Simulation summary

1. rutile TiO2 (P42/mnm): HSE06+BSE RI at 589 nm (incl. excitons) 2.716; vs observed: refractive index = 2.903 (rutile, at 589 nm, higher of two principal indices)
2. Sr2GeO4 (I4/mmm): HSE06+BSE RI at 589 nm (incl. excitons) 2.035
3. CaIrO3-type MgSiO3: HSE06+BSE RI at 589 nm (incl. excitons) 1.819; vs observed: MgSiO3 (clinoenstatite, P21/c): refractive index = 1.66 (at 589 nm)
4. Ba2Y2O5 (No. 12): HSE06+BSE RI at 589 nm (incl. excitons) 2.109
5. chalcopyrite MgSiN2: G0W0+BSE RI at 589 nm (incl. excitons) 2.151
6. Mg2SnGe2O8 (C2/m): G0W0+BSE RI at 589 nm (incl. excitons) 1.845
7. RaF2 (No. 225): HSE06+BSE RI at 589 nm (incl. excitons) 1.606
8. spinel Mg2GeO4: HSE06+BSE RI at 589 nm (incl. excitons) 1.795; vs observed: refractive index = 1.769 (powder, at 589 nm, grain immersion in white light)
9. KIO3 (No. 31): G0W0+BSE RI at 589 nm (incl. excitons) 1.948; vs observed: KIO3 (P1): refractive index = 1.8329 (single crystal, at 589.3 nm, middle principal value)
10. SiN (No. 58): HSE06+BSE RI at 589 nm (incl. excitons) 2.379; vs observed: SiN (phase not stated): refractive index = 2.2 (at 1550 nm, LPCVD film, nominal composition)